Pr2SiO4Te (Pbcm, No. 57) was studied in HSE06 (remark: 4f levels left out), where its theoretical least direct gap equals 2.88 eV, its theoretical band gap with spin-orbit coupling equals 2.80 eV and its theoretical least direct gap with spin-orbit coupling equals 2.80 eV. YAg2F6 (C2/m) was studied in HSE06, where its theoretical least direct gap equals 0.89 eV. Within HSE06, Mn2O3Br (Pnma, No. 62) is found to have a theoretical least direct gap of 1.68 eV. AgI4 (P1, No. 1) was studied in HSE06, where its theoretical least direct gap equals 1.97 eV, its theoretical band gap with spin-orbit coupling equals 1.49 eV and its theoretical least direct gap with spin-orbit coupling equals 1.76 eV. Within HSE06, Al2TeS2 (I41md, No. 109) is found to have a theoretical least direct gap of 3.63 eV, a theoretical band gap with spin-orbit coupling of 3.44 eV and a theoretical least direct gap with spin-orbit coupling of 3.47 eV. Within HSE06, SrPdCl6 (R-3m, No. 166) is found to have a theoretical least direct gap of 1.77 eV and a theoretical band gap with spin-orbit coupling of 1.75 eV. InOF (Pbcm, No. 57) was studied in HSE06, where its theoretical least direct gap equals 2.76 eV and its theoretical band gap with spin-orbit coupling equals 2.76 eV. Experimentally, NaSn0.5Mn0.5S2 (alloy, trigonal, R-3m) has a band gap of 0.7 eV. Na2MnSnS4 (C2, No. 5) was studied in HSE06, where its theoretical least direct gap equals 2.47 eV and its theoretical band gap with spin-orbit coupling equals 2.47 eV. Within HSE06, Ca2InF7 (P21/c, No. 14) is found to have a theoretical least direct gap of 7.59 eV and a theoretical band gap with spin-orbit coupling of 7.57 eV. UBrF2 (Cmcm, No. 63) was studied in HSE06, where its theoretical least direct gap equals 3.29 eV. Within HSE06, CrI2 (Cmc21) is found to have a theoretical least direct gap of 2.61 eV and a theoretical band gap with spin-orbit coupling of 2.46 eV. Within r2SCAN, ZnPdF4 (C2/c, No. 15) is found to have a theoretical least direct gap of 2.10 eV. Ba4La3F17 (P1, No. 1) was studied in r2SCAN, where its theoretical least direct gap equals 6.60 eV. MnSnGeCl6 (P-31c) was studied in HSE06, where its theoretical least direct gap equals 3.29 eV and its theoretical band gap with spin-orbit coupling equals 3.12 eV. C19H13ClN2O2 (P-1, No. 2) was studied in HSE06, where its theoretical least direct gap equals 2.11 eV and its theoretical band gap with spin-orbit coupling equals 2.07 eV. Within HSE06, C10H8N2O7P2Sn3 (P-1, No. 2) is found to have a theoretical least direct gap of 2.86 eV, a theoretical band gap with spin-orbit coupling of 2.69 eV and a theoretical least direct gap with spin-orbit coupling of 2.86 eV. K2Ti(BO3)2 (R-3m, No. 166) was studied in r2SCAN, where its theoretical least direct gap equals 2.32 eV. Within HSE06, RbTlSe (P3m1, No. 156) is found to have a theoretical least direct gap of 2.12 eV, a theoretical band gap with spin-orbit coupling of 1.78 eV and a theoretical least direct gap with spin-orbit coupling of 1.92 eV. orthorhombic YF3 was studied in GW (G₀W₀@r²SCAN), where its theoretical least direct gap equals 12.26 eV, its quasiparticle weight at valence top equals 0.81, its quasiparticle weight at conduction bottom equals 0.87, its theoretical band gap with spin-orbit coupling equals 12.25 eV and its theoretical least direct gap with spin-orbit coupling equals 12.25 eV. In experiments on SrTe (Fm-3m), the smallest direct gap is 3.6 eV (optical spectroscopy). Within HSE06, CsCl-type SrTe (Pm-3m, No. 221) is found to have a theoretical least direct gap of 1.06 eV, a theoretical band gap with spin-orbit coupling of 1.05 eV and a theoretical least direct gap with spin-orbit coupling of 1.05 eV. K3Ac3ZrS8 (R-3m, No. 166) was studied in HSE06, where its theoretical least direct gap equals 3.10 eV, its theoretical band gap with spin-orbit coupling equals 3.04 eV and its theoretical least direct gap with spin-orbit coupling equals 3.04 eV. Within HSE06, CaNi2(P2O7)2 (P1) is found to have a theoretical least direct gap of 1.12 eV. BiCuF6 (C2/m, No. 12) was studied in HSE06, where its theoretical least direct gap equals 3.04 eV and its theoretical band gap with spin-orbit coupling equals 2.93 eV. Within r²SCAN+rVV10, PCl5 (C2/m, No. 12) is found to have a theoretical least direct gap of 2.40 eV.